First-principles data

According to PBEsol, Mg3Zn2O5 (C2/m) has a volume of 9.5 Å³/atom.
According to LDA, Cd3SSeTe (P3m1) has a volume of 27.6 Å³/atom.
At the PBEsol level, PdCd₃ (Pm-3m) shows a volume of 18.0 Å³/atom.
According to MACE-MPA-0 (machine-learned potential), Fe₂CoMnB₂ (Fmm2) has a volume of 8.8 Å³/atom.
According to MACE-MPA-0 (machine-learned potential), HfZr₃Se₈ (Pmmm) (remark: doubtful: it relaxed to a cell whose proportions differ from the given one's by over 8%) has a volume of 23.3 Å³/atom.
According to PBE, YSc₂In₂N₅ (Imm2) (+0.8% biaxial strain parallel to (001)) has a volume of 13.1 Å³/atom.
At the PBE+D4 level, B3N2P (Amm2) shows a volume of 10.9 Å³/atom.
At the rev-vdW-DF2 level, AlB₃N₄ (P-6m2) shows a volume of 10.7 Å³/atom.
At the PBE level, Ga₂NP (P-4m2) (-1.2% axial strain in the [100] direction) shows a volume of 15.9 Å³/atom.
At the PBE level, NbMoCN (P3m1) (P3m1 ordering, 62% unlike pairs) shows a volume of 10.5 Å³/atom.
At the PBE+D3(BJ) level, CuP₂BiSe₆ (P-31c) shows a volume of 23.8 Å³/atom. Measurements on it find a volume of 24.57 Å³/atom (293 K, diffraction).
According to PBEsol, SnGe₃O₈ (Immm) (+2.4% axial strain in the [010] direction) has a volume of 10.3 Å³/atom.
According to PBEsol, wurtzite CuH has a volume of 7.7 Å³/atom. When it is measured, the volume is 8.36 Å³/atom (diffraction).
At the LDA level, Janus SnSSe shows a volume of 23.0 Å³/atom.
At the Stillinger-Weber (force field) level, CdHgSe₂ (P3m1) (-1% biaxial strain parallel to (0001)) shows a volume of 27.6 Å³/atom.
According to LDA, BN (Fmm2) (3 GPa) has a volume of 8.1 Å³/atom. In experiments on BN (F-43m) at ambient pressure, the volume is 5.91 Å³/atom (diffraction).
According to MACE-MPA-0 (machine-learned potential), 10H-ZnS (+1.6% biaxial strain parallel to (0001)) has a volume of 20.7 Å³/atom. Measurements on unstrained ZnS (10-layer polytype, P63mc) find a volume of 19.76 Å³/atom (diffraction).
At the PBE level, PbCdSSe (P3m1) (+1% axial strain in the [11-20] direction) shows a volume of 25.5 Å³/atom.
According to PET-OMAD-S (machine-learned potential), ZnSiN₂ (P3m1) (+1.2% biaxial strain parallel to (0001)) has a volume of 10.7 Å³/atom.
At the PBE level, Nb₂CN (R-3m) shows a volume of 11.1 Å³/atom.
According to SevenNet-l3i5 (machine-learned potential), L10 IrMn (P4/mmm) has a volume of 13.0 Å³/atom. Experimentally, IrMn (P4/mmm) has a volume of 13.53 Å³/atom (diffraction).
According to PET-MAD-S 1.6 (machine-learned potential), TaGeC₂ (P6₃mc) has a volume of 13.2 Å³/atom.
According to PET-OMAD-S (machine-learned potential), ZrSn3S6Te2 (Cm) (+1.2% biaxial strain in the (001) plane) has a volume of 26.0 Å³/atom.
At the PBE level, Be₂Ge (Fm-3m) shows a volume of 13.1 Å³/atom.
At the PBEsol level, NbSi2C3 (P3m1) shows a volume of 11.6 Å³/atom.
At the PBEsol level, SnSi (P2₁) shows a volume of 22.9 Å³/atom.
At the PBEsol level, CaMgTe₂Se₈ (I-4) (4 GPa) shows a volume of 24.0 Å³/atom.
At the BLYP level, L12 AgAu₃ (+1% biaxial strain parallel to (001)) shows a volume of 19.8 Å³/atom.
At the LDA level, CaMg₂Bi₂ (P-3m1) (-1.5% axial strain in the [0001] direction) shows a volume of 28.2 Å³/atom. When unstrained CaMg2Bi2 (P-3m1) is measured, the volume is 29.76 Å³/atom (diffraction).
At the PET-OMat-S (machine-learned potential) level, Hf₂NbCN₂ (I4mm) shows a volume of 11.7 Å³/atom.
According to r2SCAN+rVV10, InGaSeTe (P-6m2) (+1% biaxial strain in the (0001) plane) has a volume of 30.4 Å³/atom.
According to LDA, SnSi₄Ge₅ (I-4m2) has a volume of 21.8 Å³/atom.